According to r²SCAN, BiN (P6_3/mmc) has a volume of 17.2 Å³/atom.
According to PBEsol, Mg3Pd4Ga (Im-3m) has a volume of 15.1 Å³/atom.
At the r²SCAN level, LiNdTi2O6 (Pmc2_1) shows a volume of 11.2 Å³/atom.
At the r²SCAN level, TcRu2RhB6 (P3m1) shows a volume of 9.4 Å³/atom.
According to r²SCAN, LaPtSi3 (I4mm) has a volume of 18.4 Å³/atom.
At the r²SCAN level, KLaPdO3 (C2/m) shows a volume of 16.0 Å³/atom. Experimentally, it has a volume of 15.97 Å³/atom (294 K, diffraction).
According to r²SCAN, Rh2ZnGe (Fm-3m) has a volume of 13.5 Å³/atom.
According to r²SCAN+rVV10, AlSbO3 (R-3) has a volume of 13.9 Å³/atom.